## FeAu2Ni (P4/mmm)
SevenNet-l3i5 (machine-learned potential) results
remark: doubtful: it relaxed to a cell whose proportions differ from the given one's by over 8%
lowest optical phonon frequency at Γ (imaginary shown as negative): 60.30 cm^-1

## BaNa2S2 (P-3m1)
LDA results
mean atomic volume: 25.6 Å³/atom

## CrPS4 (C2/m), -2.25% biaxial strain in the (001) plane, other dimensions held
r²SCAN results
net spin moment: 0.50 Bohr magnetons per atom

## Sc2InN3 (P-3m1)
GGA-PBEsol results
Voigt–Reuss–Hill shear modulus: 124.6 GPa
Young's modulus E in the Hill approximation: 310.1 GPa
stiffness matrix element C11: 400.5 GPa
stiffness matrix element C12: 112.5 GPa
stiffness matrix element C13: 102.3 GPa

## fluorite-type ScH2
LDA results
mean density of states in a window of roughly ±0.2 eV centred on EF: 0.232 states/eV per atom
mean Fermi velocity ⟨vF⟩: 5.657 10⁵ m/s

## Zn2HgTe3 (I-4m2)
GGA-PBEsol results
hole effective mass (harmonic mean over directions): 0.086 m0

## anatase-type SnO2, -3% biaxial strain in the (100) plane
GGA-PBEsol results
lowest optical phonon frequency at Γ (imaginary shown as negative): 137.1 cm^-1
average ε∞: 4.002
direction-averaged n(0): 2.001
measured: unstrained SnO2 (rutile, P42/mnm): electronic permittivity 3.92 (low temperature), refractive index 2 (approximate)

## Ga2AlP3 (Cm), Cm order with 44% unlike pairs
SCAN results
remark: doubtful: it includes the strain energy of another functional's geometry
formation energy: -0.55 eV atom⁻¹

## MoMn (Cmmm)
GGA-PBEsol results
mean atomic volume: 13.2 Å³/atom

## In2PSb (P-4m2)
PET-OMat-S (machine-learned potential) results
remark: without LO-TO splitting
top zone-centre optical mode: 263 cm^-1

## MgSnO2 (Pmn21)
MACE-MPA-0 (machine-learned potential) results
mean atomic volume: 15.3 Å³/atom

## MgSnN2 (P-6m2)
HSE06+D3(BJ) results
calculated band-gap energy: 0.00 eV
measured: MgSnN2 (alloy, Fm-3m): band gap 2.3 eV

## GeBiSbTe4 (C2/m), -1.6% biaxial strain in the (001) plane
GGA-PBEsol results
maximum distance from Sb to its first-shell neighbors: 3.218 Å
(001) out-of-plane strain: 2.058 %

## WMoS4 (P-6m2)
r²SCAN results
remark: doubtful: it includes the strain energy of another functional's geometry
formation energy: -0.97 eV atom⁻¹

## Na3IrNi2O6 (C2/m)
PBE+U results
lattice constant a: 5.355 Å
b lattice parameter: 9.277 Å
c-axis length: 5.580 Å
∠(a, c) of the conventional cell: 108.7 deg

## NiMn (P4/mmm), on the lattice of NiPt
LDA results
net spin moment: 1.94 Bohr magnetons per atom

## Nb3ReS4Se4 (P3m1)
r²SCAN+D3(BJ) results
lattice constant a: 3.374 Å
c-axis length: 24.69 Å
ρ_calc: 6.200 g/cm^3
average nearest-neighbour interatomic distance: 2.489 Å
minimum first-shell distance around Se: 2.519 Å
maximum distance from Se to its first-shell neighbors: 2.598 Å

## ZrTiNb4N6 (C2)
PET-OMAD-S (machine-learned potential) results
mean atomic volume: 10.5 Å³/atom

## FeVO4 (Immm)
GGA-PBEsol results
mean density of states in a window of roughly ±0.4 eV centred on EF: 0.711 states/eV per atom
largest single-site spin moment (m_max): 1.627 μ_B
measured: FeVO4 (P-1): ordered moment 4.51 μB (for Fe, the largest of three sites, along the ellipse's major axis, at 2 K, by neutron diffraction)

## TaWCo6 (P-6m2), +2% biaxial strain in the (10-10) plane, other dimensions held
GGA-PBE results
largest single-site spin moment (m_max): 0.547 μ_B
avg. in-plane stress (+ = tension): 10.59 GPa

## InGaAl2O6 (R3)
GGA-PBEsol results
calculated band-gap energy: 3.17 eV

## P4S5 (P21/m), at 3 GPa
r²SCAN+D3(BJ) results
calculated band-gap energy: 2.27 eV

## SnMoTe4 (P3m1)
r²SCAN+rVV10 results
ρ_calc: 6.841 g/cm^3
average nearest-neighbour interatomic distance: 2.842 Å
lattice constant a: 3.856 Å
c-axis length: 13.66 Å
⟨d⟩ from the Te site to its 3 NNs: 2.842 Å

## LaYO3 (P3m1), +3% biaxial strain in the (10-10) plane
HSE06@PBE results
calculated smallest direct gap: 6.220 eV